First-principles data

Within DFT (r2SCAN), EuNiGe3 in I4mm is found to have a net magnetization of 1.36 μB/atom. In the lab, it shows a saturation moment per atom of 1.4 μB (BaNiSn3-type tetragonal, single crystal, in a saturating field, 1.8 K, single-crystal magnetisation).
The (100) surface of CoIn2 in Fddd (7.7 Å film) was studied in DFT (r2SCAN), where its net magnetization equals 0.44 μB/atom.
A (010) film of Fe2Zr3Si4 (about 8 Å thick (on the ordered crystal's own axes), with Co for the outermost Fe) was studied in HISS, where its net magnetization equals 0.41 μB/atom.
The (110) face of MnCu₂Ga in Fm3̄m (6.2 Å thin film) was studied in BEEF-vdW, where its net magnetization equals 0.96 μB/atom.